DFT results

Task: estimate the r²SCAN result for SnPbSi6 in R3m (-1.5% biaxial strain in the (0001) plane, other dimensions held).
Answer: theoretical band-gap energy 0.00 eV

Q: What does GGA-PBE give for NaLaRu2O6 in Amm2, no. 38 ((001)-plane biaxial strain: +3%)?
A: The theoretical band-gap energy is 0.00 eV.

When unstrained SiC (4H, P63mc) is measured, the band gap is 3.26 eV (below 5 K).
Q: What does GGA-PBE give for 4H-silicon carbide ((0001)-plane biaxial strain: -0.75%)?
A: The theoretical band-gap energy is 2.17 eV.

Task: estimate the GGA-PBE result for Al4P2AsSb in R3m, no. 160.
Answer: theoretical band-gap energy 0.38 eV

Experimentally, unstrained C (diamond, Fd-3m) has a band gap of 5.45 eV.
Q: What does revTPSS give for carbon in R-3m, no. 166 (uniaxial strain ∥ [1-100]: +1%)?
A: The theoretical band-gap energy is 0.00 eV.

Experimentally, ZnF2 (P42/mnm) has a band gap of 7.0 eV.
Q: What does PBE+U give for rutile ZnF2 in P42/mnm?
A: The theoretical band-gap energy is 4.46 eV.

Q: What does LDA (VWN) give for a two-dimensional (2D) nanosheet of InSbSeTe2?
A: The theoretical band-gap energy is 0.51 eV.

Task: estimate the HSE06@PBE result for KLaHf2O6 in P4/mmm, no. 123 (at 1.5 gigapascals).
Answer: theoretical band-gap energy 5.26 eV

Q: What does revTPSS give for SnGeO4 in I4_1/a, no. 88?
A: The theoretical band-gap energy is 1.17 eV.

Task: estimate the HSEsol result for WMoO4 in P-6m2, no. 187.
Answer: theoretical band-gap energy 1.08 eV

Task: estimate the GGA-PBE result for Pt2IrIn in P4/mmm, no. 123.
Answer: theoretical band-gap energy 0.00 eV

Experiment gives GaN (2H, P63mc) at ambient pressure a band gap of 3.44 eV (direct).
Q: What does WC give for gallium nitride (at 12 gigapascals)?
A: The theoretical band-gap energy is 2.25 eV.

Experiment gives GeBiSbTe4 (trigonal, R-3m) a band gap of 0.2 eV.
Task: estimate the HSE result for GeBiSbTe4 in R3m (remark: doubtful: the step to a band edge, which was taken from another method's bands, may not hold here).
Answer: theoretical band-gap energy 0.46 eV

Experiment gives GaAl3N4 (alloy, P63mc) a band gap of 5.2 eV (film, doped, 295 K, photoluminescence).
Q: What does GLLB-SC give for GaAl3N4 in Pm, no. 6 (Pm-ordered, unlike-pair fraction 33%)?
A: The theoretical band-gap energy is 5.46 eV.

Task: estimate the HSE06@PBE result for a two-dimensional (2D) nanosheet of tin selenide (isotropic in-plane strain of -1%).
Answer: theoretical band-gap energy 1.21 eV

Task: estimate the PBE+D3(BJ) result for CsSb2Se4 in P-1, no. 2 ((001)-plane biaxial strain: +1%).
Answer: theoretical band-gap energy 0.82 eV

Task: estimate the PW91 result for CoAg2Al in P3m1, no. 156 (uniaxial strain ∥ [11-20]: +1.5%).
Answer: theoretical band-gap energy 0.00 eV

Measurements on LiBr (Fm-3m) find an optical gap of 7.2 eV (lowest absorption peak).
Q: What does GW (G0W0 from PBE) give for CsCl-type lithium bromide?
A: The theoretical band-gap energy is 5.03 eV.

Q: What does GGA-PBEsol give for MoAg in Cmmm, no. 65 ((100)-plane biaxial strain: +1%)?
A: The theoretical band-gap energy is 0.00 eV.

Task: estimate the HSE06+D3(BJ) result for CdHgSeTe in R3m, no. 160 ((0001)-plane biaxial strain: +3%).
Answer: theoretical band-gap energy 0.33 eV

Q: What does GGA-PBEsol give for Y6ScInN8 in C2/m, no. 12?
A: The theoretical band-gap energy is 0.39 eV.

Task: estimate the revTPSS result for PbMnPAs in P3m1.
Answer: theoretical band-gap energy 0.00 eV

Q: What does r2SCAN+rVV10 give for KLaTi2O6 in Amm2, no. 38 ([001], [100] shear strain component = +3.6%)?
A: The theoretical band-gap energy is 2.53 eV.

Task: estimate the HSE03 result for cubic perovskite potassium niobate ([001], [110] shear strain component = +1.5%).
Answer: theoretical band-gap energy 2.48 eV

In experiments on unstrained AlSb (F-43m), the band gap is 1.62 eV (300 K).
Task: estimate the GGA-PBE result for wurtzite aluminum antimonide ((0001)-plane biaxial strain: -4.5%).
Answer: theoretical band-gap energy 0.72 eV

Task: estimate the HSE result for Ag2LiScCl6 in Fm-3m (at 4.5 GPa).
Answer: theoretical band-gap energy 3.06 eV

Task: estimate the LAK result for VCoSi in Pnma, no. 62.
Answer: theoretical band-gap energy 0.00 eV

Q: What does GGA-PBEsol give for Sr2TiSnO6 in I4/m?
A: The theoretical band-gap energy is 3.11 eV.

Q: What does GGA-PBE give for NiAgCu2In2 in P-6m2?
A: The theoretical band-gap energy is 0.00 eV.

Experiment gives HfTiO4 (orthorhombic, Pbcn) an optical gap of 3.42 eV (film, annealed, indirect allowed transition, XPS Hf:Ti 0.38:0.62, optical absorption).
Q: What does r2SCAN+rVV10 give for hafnium titanate in I-4m2, no. 119?
A: The theoretical band-gap energy is 2.65 eV.

Task: estimate the HSE06@PBE result for InGa2AlO6 in R3, no. 146 (-4.5% strain along the [1-100] axis, no transverse cell relaxation).
Answer: theoretical band-gap energy 4.34 eV

Task: estimate the HSE06@PBE result for Li2TaNbO6 in P4/m (at 2 GPa).
Answer: theoretical band-gap energy 3.94 eV